PBE gives Ba2MnMoO6 in Fm-3m (at 4 GPa) an a of 8.088 angstrom, a density of 6.548 g/cm³, an avg. NN distance rNN of 2.148 angstrom and a mean Mn-site bond distance (CN = 6) of 2.091 angstrom. Experimentally, Ba2MnMoO6 (Fm-3m) at ambient pressure has a = 8.163 Å (1.5 K, high-resolution neutron powder diffraction).

rSCAN gives TiSi6C7 in R3m (-0.75% uniaxial strain along [0001]) a computed lowest direct band-gap energy E_dir of 1.710 eV.

PBE predicts that V₂GeO in Cmmm has a density of electronic states g(E) within roughly 0.2 eV on either side of the Fermi level of 0.719 states/eV per atom.

PBE predicts that BaTi₂Sb₂S in P4/mmm has a net spin moment of 0.33 Bohr magnetons per atom.

PBE gives ordered AlAs₀.₅Sb₀.₅ in Cm (Cm site ordering, fraction of unlike pairs = 50%) (remark: doubtful: it includes the strain energy of another functional's geometry) a configurational energy relative to the ordered Cm structure containing 44% unlike pairs of 3.723 meV per atom.

PBEsol gives barium aluminum tantalate (Ba₂AlTaO₆) in P4/mmm (sheared by +3.6% between the [100] and [001] axes) a computed lowest direct band-gap energy E_dir of 1.218 eV.

LDA predicts that TaTiSi₂ in Cmmm (-0.8% equibiaxial strain in (010)) has a longest Si–X distance (X = first-shell neighbor) of 2.939 angstrom and a (010) out-of-plane strain of 0.656 %.

PBEsol gives Ti₂NbVSi₄ in Pmmm an E_form of -0.50 eV/atom.

r2SCAN gives AlB2-type lutetium disilicide (+1% equibiaxial strain in (0001)) a volume of 18.3 Å3/atom. Experiment gives unstrained LuSi2 (P6/mmm) a volume of 16.44 Å³/atom (diffraction).

PBEsol gives CoNi₄Si₁₀ in I4/mmm ((001)-plane biaxial strain: +1%, cell clamped out of plane) a computed energy gap of 0.00 eV.

r2SCAN gives Cu₁₂Sn₃Sb in Pmm2 (-0.75% equibiaxial strain in (001)) a density of electronic states g(E) within roughly 0.4 eV on either side of the Fermi level of 0.231 states/eV per atom and a mean biaxial stress (tension positive) of -1.236 GPa.

rev-vdW-DF2 gives WSTe in P6̄m2 (cell parameters taken from ReSTe) a computed energy gap of 0.00 eV.

PBEsol gives Li₂NiAlO₄ in C2/m (-3% equibiaxial strain in (001)) an a of 9.325 angstrom, a lattice parameter b of 2.755 angstrom, a length of lattice vector c of 4.949 angstrom, a density of 4.322 g/cm³, an avg. NN distance rNN of 1.929 angstrom and a shortest bond length from Al to its first coordination sphere of 1.888 angstrom.

PBE predicts that MnSiCO in Cm (-0.75% equibiaxial strain in (001)) has an a of 5.306 angstrom, a lattice parameter b of 3.121 angstrom, a length of lattice vector c of 5.401 angstrom, a density of 4.123 g/cm³, an avg. NN distance rNN of 1.854 angstrom and a shortest bond length from O to its first coordination sphere of 1.766 angstrom.

MACE-MPA-0 (machine-learned potential) gives AlBAs₂ in R3m (cell parameters taken from AlBP₂) (remark: without LO-TO splitting) an ω_max(Γ) of 542 cm^-1.

PBE+U predicts that monoclinic double perovskite Gd₂CoMnO₆ has a maximum spin magnetic moment on a single atom of 6.850 μB.

PBEsol predicts that Pt2NiCu3 in P-3m1 (+2% biaxial strain in the (0001) plane) has a density of electronic states g(E) within roughly 0.2 eV on either side of the Fermi level of 0.892 states/eV per atom, a spin polarisation in the vicinity of the Fermi level of -51.82 % and a maximum spin magnetic moment on a single atom of 0.755 μB.

LDA gives diantimony tritelluride (Sb₂Te₃) in Pnma a harmonic mean of the directional hole effective masses of 1.264 m0. Experiment gives Sb2Te3 (R-3m) a hole mass of 0.34 m_e (300 K).

PBEsol predicts that Ti₃Mo₃C₂O₄ in P3̄m1 has an elastic stiffness constant C44 of 121.6 GPa, a Voigt-Reuss-Hill Poisson ratio ν_VRH of 0.278, a polycrystalline longitudinal sound velocity of 8.008 km s⁻¹, a transverse wave speed cT in a polycrystalline solid of 4.441 km s⁻¹ and a Debye temperature (elastic) of 681.8 K.

PET-MAD-S 1.6 (machine-learned potential) gives Zn₃SeTe₂ in C2/m an E_form of -0.34 eV/atom.

PBE predicts that tellurium (Te) in Pm3̄m (-2.4% equibiaxial strain in (001)) (remark: doubtful) has a total DOS at the Fermi energy of 0.555 states/eV per atom and an E(ε) − E(0) of 15.73 meV per atom.

GFN1-xTB (tight binding) gives PbSi₃C₂Ge₂ in Cm a volume of 18.6 Å3/atom.

PBE predicts that FeCo₂Pd in P4mm has a volume of 12.4 Å3/atom.

r2SCAN predicts that cesium silicofluoride (Cs₂SiF₆) in Fm3̄m (cell parameters taken from Tl₂SiF₆) has an avg. NN distance rNN of 1.987 angstrom and a mean Cs-site bond distance (CN = 12) of 3.014 angstrom.